## PtHgSn [F-43m], Ga substituting for Pt, 1 in 8
PBEsol results
lattice constant a: 6.415 Å
mean distance from the doped site to its 8 nearest neighbours: 2.820 Å
change in volume per atom: 0.935 %

## ordered Mg0.75Zn0.25O [Pm-3m], N_O (next to 4 Mg and 2 Zn), 3.12% N doping
PBE results
lattice constant a: 4.273 Å
mean distance from the doped site to its 6 nearest neighbours: 2.113 Å
change in volume per atom: 0.051 %

## ordered Si0.5Ge0.5 [Pmna]
PBE results
lattice constant a: 3.970 Å
lattice constant b: 7.948 Å
lattice constant c: 5.597 Å
density: 3.787 g/cm³
mean distance to the nearest neighbour: 2.404 Å
shortest distance between two atoms other than H: 2.376 Å

## NiAs-type CrTe [P63/mmc]
PBEsol results
lattice constant a: 4.032 Å
lattice constant c: 5.926 Å
density: 7.149 g/cm³
mean distance to the nearest neighbour: 2.759 Å
shortest distance between two atoms: 2.759 Å
experiment: a = 3.96, c = 6.17 Å (NiAs type (B8), X-ray powder diffraction)

## BiSbSeTe2 [Cm]
PBE results
lattice constant a: 21.20 Å
lattice constant b: 4.299 Å
lattice constant c: 7.450 Å
density: 6.553 g/cm³
mean distance to the nearest neighbour: 2.983 Å
β of the conventional cell: 97.10 °

## Ag [Im-3m]
PBEsol results
lattice constant a: 3.223 Å
density: 10.70 g/cm³
mean distance to the nearest neighbour: 2.792 Å
mean distance from Ag to its 8 nearest neighbours: 2.792 Å
experiment: Ag (Fm-3m): density 10490 kg/m³ (>99% pure)

## In3Ga4P5As2 [Cm], S_As (next to 3 Ga and 1 In), 1 out of 4
r2SCAN results
lattice constant a: 17.48 Å
lattice constant b: 4.077 Å
lattice constant c: 9.813 Å
mean distance from the doped site to its 4 nearest neighbours: 2.516 Å
change in volume per atom: 0.016 %

## BaSrCl4 [P4/mmm], Cs substituting for Ba, 12.5% Cs
PBEsol results
lattice constant a: 5.000 Å
lattice constant c: 7.184 Å
mean distance from the doped site to its 8 nearest neighbours: 3.306 Å
change in volume per atom: 1.242 %

## H4CdZnO4 [P2/m]
r2SCAN+D3(BJ) results
lattice constant a: 4.536 Å
lattice constant b: 3.326 Å
lattice constant c: 5.841 Å

## ilmenite NiTiO3 [R-3]
PBEsol results
lattice constant a: 5.006 Å
lattice constant c: 13.56 Å
experiment: a = 5.028, c = 13.767 Å (single crystal, 100 K, single-crystal X-ray diffraction)

## Ti5Ge3 [P63/mcm]
PBEsol results
lattice constant a: 7.498 Å
lattice constant c: 5.150 Å
experiment: a = 7.552, c = 5.234 Å (Mn5Si3 type (D8_8), X-ray diffraction)

## In3TeSeS [Cm]
PBE+D3(BJ) results
lattice constant a: 20.45 Å
lattice constant b: 4.080 Å
lattice constant c: 9.865 Å
density: 5.258 g/cm³
mean distance to the nearest neighbour: 2.645 Å
β of the conventional cell: 116.5 °

## VCr [Pm-3m]
PBEsol results
lattice constant a: 2.877 Å

## NaBiSe2 [Fd-3m]
PBE results
lattice constant a: 12.07 Å
density: 5.892 g/cm³
mean distance to the nearest neighbour: 2.998 Å
mean distance from Bi to its 6 nearest neighbours: 2.979 Å
experiment: NaBiSe2 (NaCl type, disordered cations, Fm-3m): density 6.4 g/cm³ (powder, pycnometer)

## FeCo2 [P-3m1]
PBE results
lattice constant a: 2.514 Å
lattice constant c: 6.195 Å
density: 8.507 g/cm³
mean distance to the nearest neighbour: 2.487 Å
shortest distance between two atoms: 2.474 Å

## zhangpeishanite (BaFCl)
PBE results
lattice constant a: 4.443 Å
lattice constant c: 7.346 Å
density: 4.392 g/cm³
mean distance to the nearest neighbour: 2.871 Å
mean distance from Ba to its 4 nearest neighbours: 2.683 Å
experiment: a = 4.416, c = 7.248 Å (diffraction), density 4.51 g/cm³ (tetragonal, 291 K)